DFT results

| crystal | space group | case | theory | remark | result | observed |
|---|---|---|---|---|---|---|
| MoRh3Zr2 | R-3m | biaxially strained by +1.5% in the (0001) plane | GGA-PBE | - | strain normal to the (0001) plane -1.152 % | - |
| Ag3Cu3Bi2 | Pmm2 | - | GGA-PBEsol | doubtful: it includes the strain energy of another functional's geometry | formation energy 0.17 eV per atom | - |
| ordered Si2.5Sn0.5C2 | R3m | at 1.5 GPa | rev-vdW-DF2 | - | computed band gap 0.00 eV | - |
| BaCClNTe | P21/m | biaxially strained by -1.2% in the (100) plane | GGA-PBE | - | volume 28.0 Å³ per atom | - |
| HfGeO4 | Cmmm | - | GW (G0W0@PBEsol) | - | computed smallest direct gap 3.591 eV | - |
| ordered GaSb0.25As0.75 | P-43m | - | DFT-LDA | - | volume 23.8 Å³ per atom | - |
| VO2 (vanadium dioxide) | P21/c | - | GGA-PBE | - | volume 9.3 Å³ per atom | volume = 9.84 Å³/atom (diffraction) |
| ordered PdSe1.5S0.5 | Pc | at 1 GPa | DFT-LDA | - | density of states within about 0.4 eV of the Fermi level 0.311 states/eV per atom | - |
| Nb2S5 | P2/m | - | GGA-PBE | - | formation energy -0.65 eV per atom | - |
| Hg3Sb | Pmmm | - | r²SCAN | - | volume 26.2 Å³ per atom | - |
| Mn6AgZnN2 | P4/mmm | +3% uniaxial strain along [110] | WC | - | density of states within about 0.2 eV of the Fermi level 0.828 states/eV per atom; spin polarisation near the Fermi level -19.44 %; largest spin moment on one atom 2.727 μB | - |
| B2 MnNi | - | - | GGA-PBEsol | - | lattice constant a 2.869 Å; density 7.987 g/cm³; mean distance to the nearest neighbour 2.485 Å | a = 2.97 Å (β, cubic, powder, precipitate isolated from aged Fe-Ni-Mn martensite, X-ray diffraction) |
| Ga3AlAs4 | P3m1 | - | GGA-PBEsol | - | hole mass (harmonic mean over directions) 0.125 m_e | - |
| CrFeNi2 | Pmmm | +1.6% biaxial strain in the (001) plane | MEAM (force field) | - | volume 11.6 Å³ per atom | - |
| MgTe (magnesium telluride) | P63mc | ε_[11-20] = +2%, uniaxial | GGA-PBEsol | - | lowest optical phonon at the zone centre (negative if imaginary) 28.19 cm⁻¹; mean electronic relative permittivity 5.591 | - |
| CdHg4Te6Zn | Cm | - | PET-OMat-S (machine-learned potential) | - | shear modulus (Hill average) 14.81 GPa; Young's modulus (Hill average) 38.76 GPa; Poisson's ratio (Hill average) 0.309; longitudinal speed of sound in a polycrystal 2.805 km/s; transverse speed of sound in a polycrystal 1.475 km/s; elastic Debye temperature 149.4 K | - |
| Se6Te2V3Zr | Pm | keeping the Hf3ZrSe6Te2 lattice | PBE+D3(BJ) | - | net magnetic moment 0.32 μB per atom | - |
| AgAu | Imma | - | GGA-PBE | - | formation energy -0.05 eV per atom | Ag0.5Au0.5 (alloy, Fm-3m): formation enthalpy = -0.95 kcal/mol (solid solution) |
| Al8Cu6IrRu | Cmmm | ε_[100] = +0.5%, uniaxial | GGA-PBE | - | longest distance from Cu to its first shell of neighbours 3.108 Å; mean transverse strain -0.195 % | - |
| ordered Cd0.5Zn0.5S0.5Se0.5 | R3m | - | MACE-MPA-0 (machine-learned potential) | - | volume 25.0 Å³ per atom | - |
| SrRuO3 | I4/mcm | - | WC | - | net magnetic moment 0.32 μB per atom | SrRuO3 (GdFeO3-type orthorhombic perovskite, Pnma): saturation moment per atom = 0.32 μB (approximate) |
| CuPt-type GaAs0.5Sb0.5 | - | keeping the Al2AsSb lattice | PBE+D3 | - | lowest optical phonon at the zone centre (negative if imaginary) 39.33 cm⁻¹ | - |
| Mo3ReS8 | Pmm2 | ε_[100] = +1.5%, uniaxial | optB88-vdW | - | density of states within about 0.4 eV of the Fermi level 0.255 states/eV per atom | - |
| LiCrSnO4 | Imma | - | r²SCAN | - | largest spin moment on one atom 2.910 μB | - |
| AgAl2Co | P4/mmm | ferromagnetic | WC | - | net magnetic moment 0.13 μB per atom | - |
| GeSc2Se2Te2 | Imm2 | at 2 GPa | MACE-MPA-0 (machine-learned potential) | - | volume 25.7 Å³ per atom | - |
| ordered Sc0.75Al0.25N | Cmmm | biaxially strained by -0.8% in the (001) plane | GGA-PBEsol | - | energy relative to the unstrained cell 2.328 meV/atom; mean in-plane stress, positive in tension -4.146 GPa | - |
| Ge7Si4Sn3 | R3m | - | PET-MAD-S 1.6 (machine-learned potential) | - | formation energy 0.07 eV per atom | - |
| HfO4V | Cmmm | ε_[100] = -0.8%, uniaxial | GGA-PBEsol | - | volume 11.0 Å³ per atom | - |
| C6Si5Sn | P3m1 | ε_[11-20] = -1.5%, uniaxial | SevenNet-l3i5 (machine-learned potential) | - | energy relative to the unstrained cell 2.484 meV/atom; uniaxial stress, positive in tension -4.616 GPa | - |
| FeTi | Pm-3m | - | LAK | - | mean Fermi velocity 5.199 10⁵ m/s; Drude plasma energy (mean over directions) 3.156 eV; resistivity times mean free path, ρλ (mean over directions) 27.89 10⁻¹⁶ Ω m² | - |
| Ga2InN6Sc3 | P3m1 | - | PET-OMat-S+D3(BJ) (machine-learned potential) | - | bulk modulus 200 GPa | - |